CaNiSn [I41md] was studied in r²SCAN, where its V/N equals 23.4 A^3/atom.

Within r2SCAN+rVV10, GaCoS₃ [#36] is found to have a V/N of 20.5 A^3/atom.

Within r2SCAN+rVV10, TcBr₃ [#59] is found to have a V/N of 27.3 A^3/atom. In the lab, TcBr3 (Pmmn) shows a volume of 26.39 Å³/atom (149 K, diffraction).

Within r²SCAN, RuInGa2 [Pmn21] is found to have a V/N of 19.2 A^3/atom.

Within r²SCAN, CdHgSiTe₄ [#82] is found to have a V/N of 33.1 A^3/atom.

Within HSE06, ZrUN₂ [#166] is found to have a V/N of 13.2 A^3/atom.

Within r²SCAN, FeMn₂AgSe₄ [#121] is found to have a V/N of 24.4 A^3/atom.

bcc Se was studied in PBE, where its V/N equals 20.3 A^3/atom. As measured, Se (P21/c) has a volume of 29.81 Å³/atom (299 K, diffraction).